DFT results

Calculations on K₄MgCl₆ [Im3̄m, no. 229] with r²SCAN+rVV10 yield a theoretical bandgap of 5.47 eV. With G0W0 with spin-orbit coupling, we obtain for TiGeTe6 [C2/m] a theoretical bandgap of 0.59 eV. Calculations on FeP4 [C2221] with DFT-HSE06 yield a theoretical bandgap of 1.84 eV. Measurements on FeP4 (monoclinic, P21/c) find a band gap of 0.32 eV (300 K, thermal gap, twice the resistivity activation energy, resistivity vs temperature). Calculations on Ag₂HgSiTeS₃ [Cm, no. 8] with G0W0 with spin-orbit coupling yield a theoretical bandgap of 1.18 eV. Calculations on Bi₂GeO₅ [Cmc2₁, no. 36] with DD-r²SCANH with spin-orbit coupling yield a theoretical bandgap of 4.15 eV. Experiment gives Bi2GeO5 (orthorhombic, Cmc21) an optical gap of 3.35 eV (powder, nanostructure, from absorption edge near 370 nm, nanosheet microflowers, UV-vis diffuse reflectance). Calculations on alpha-bismuth tantalate with r²SCANh yield a theoretical bandgap of 4.37 eV. Experiment gives BiTaO4 (phase not stated) a band gap of 2.7 eV. With DFT-HSE06, we obtain for gallium phosphate [I4̄, no. 82] a theoretical bandgap of 6.79 eV. In the lab, GaPO4 (P3121) shows a band gap of 7.1 eV. With DFT-r2SCAN, we obtain for holmium aluminate perovskite (remark: 4f levels left out) a theoretical bandgap of 6.55 eV.